{"formula": "cubic Ba₃PCl₃", "sg": "Pm3̄m, No. 221", "case": "cell parameters taken from Sr₃PCl₃", "xc": "DFT-HSE06", "calculated minimum direct band gap [eV]": 0.889}
{"formula": "Al2NP", "sg": "P3m1", "case": "at 2.5 GPa", "xc": "r²SCANh", "cell volume per atom [Å³/atom]": 14.6}
{"formula": "tetragonal CdMgSe₂", "sg": "P4̄m2, No. 115", "xc": "r²SCANh", "calculated bandgap energy [eV]": 2.59}
{"formula": "rhombohedral beryllium sulfide", "sg": "R3̄m, No. 166", "xc": "MACE-MPA-0+D3(BJ) (machine-learned potential)", "cell volume per atom [Å³/atom]": 14.4}
{"formula": "SbSe", "sg": "P-3m1", "case": "on the lattice of SbS", "xc": "rVV10", "lowest ω_opt(Γ) (< 0 if imaginary) [1/cm]": 27.78}
{"formula": "Pb3MgSe4", "sg": "P4/mmm", "xc": "PET-OMat-S (machine-learned potential)", "remark": "without LO-TO splitting", "highest Γ-point phonon frequency [1/cm]": 208}
{"formula": "half-Heusler BiPdSc", "xc": "DFT-r2SCAN", "cell volume per atom [Å³/atom]": 22.7}
{"formula": "orthorhombic AlFe₂Zr₂", "sg": "Immm, No. 71", "xc": "SevenNet-l3i5 (machine-learned potential)", "cell volume per atom [Å³/atom]": 16.3}
{"formula": "monoclinic GaIn₂Ag₃O₆", "sg": "C2/m, No. 12", "xc": "PBEsol+D3(BJ)", "remark": "doubtful", "hole conductivity effective mass (directional harmonic mean) [m_e]": 0.866}
{"formula": "hexagonal WSc₂B₆", "sg": "P6/mmm, No. 191", "xc": "PET-OMAD-S (machine-learned potential)", "bulk modulus B [GPa]": 222}
{"formula": "rhombohedral YLaS₂", "sg": "R3̄m, No. 166", "xc": "DFT-HSE06", "remark": "without LO-TO splitting", "highest Γ-point phonon frequency [1/cm]": 282}
{"formula": "Mg2ZnO3", "sg": "Immm", "case": "+1.2% shear strain between [010] and [100]", "xc": "DFT-HSE06", "calculated minimum direct band gap [eV]": 5.317}
{"formula": "triclinic tungsten thiotetrachloride", "sg": "P1̄, No. 2", "case": "under 0.5 GPa", "xc": "HISS", "calculated minimum direct band gap [eV]": 3.171}
{"formula": "tetragonal WVNb", "sg": "I4mm, No. 107", "case": "cell parameters taken from VCrW", "xc": "DFT-r2SCAN", "remark": "without LO-TO splitting", "highest Γ-point phonon frequency [1/cm]": 329}
{"formula": "trigonal WSnS₃Se", "sg": "P3m1, No. 156", "xc": "r²SCAN+rVV10", "lowest ω_opt(Γ) (< 0 if imaginary) [1/cm]": 24.99}
{"formula": "trigonal CdPb₂S₂Se", "sg": "P3̄m1, No. 164", "xc": "DFT-PBEsol", "cell volume per atom [Å³/atom]": 24.4}
{"formula": "In3Al2P5", "sg": "I-4m2", "xc": "DFT-PBEsol", "remark": "without LO-TO splitting", "highest Γ-point phonon frequency [1/cm]": 422}
{"formula": "tetragonal CuNiCo", "sg": "P4mm, No. 99", "xc": "HISS", "cell volume per atom [Å³/atom]": 12.0}
{"formula": "cubic BiAlBa₂O₆", "sg": "Fm3̄m, No. 225", "xc": "AK13", "remark": "doubtful", "hole conductivity effective mass (directional harmonic mean) [m_e]": 1.163}
{"formula": "hexagonal CaBaOS", "sg": "P6₃mc, No. 186", "xc": "LC-ωPBE", "calculated bandgap energy [eV]": 9.50}
{"formula": "trigonal CuYMgP₂", "sg": "P3m1, No. 156", "xc": "DFT-r2SCAN", "remark": "without LO-TO splitting", "highest Γ-point phonon frequency [1/cm]": 375}
{"formula": "monoclinic SnBaS₂", "sg": "P2₁/m, No. 11", "xc": "PET-OMAD-S (machine-learned potential)", "Hill-averaged shear modulus GH [GPa]": 16.74, "polycrystalline Young's modulus (Hill) [GPa]": 43.30, "Poisson's ratio νH in the Hill approximation": 0.293, "longitudinal wave velocity of the polycrystalline aggregate [km/s]": 3.499, "aggregate shear-wave velocity VS [km/s]": 1.892, "θD^el [K]": 206.0, "lab value": "SnBaS2 (monoclinic, P21/c): Debye temperature = 198 K (powder, calorimetric, heat capacity)"}
{"formula": "Sc3CoAl3SiGe", "sg": "P-6", "xc": "DFT-HSE06", "N(E) within ~0.4 eV of EF [states/eV per atom]": 0.233, "Hill-averaged shear modulus GH [GPa]": 91.59, "polycrystalline Young's modulus (Hill) [GPa]": 216.3, "ω_max(Γ) of the simulation cell [1/cm]": 387.9, "ΔH_mix relative to Sc₃CoAl₃Ge₂ (P6̄2m) and Sc₃CoAl₃Si₂ (P6̄2m) [meV/atom]": 0.078, "Poisson's ratio νH in the Hill approximation": 0.181}
{"formula": "orthorhombic Pd₃K₂Se₄", "sg": "Fmmm, No. 69", "xc": "DFT-PBEsol", "bulk modulus B [GPa]": 23}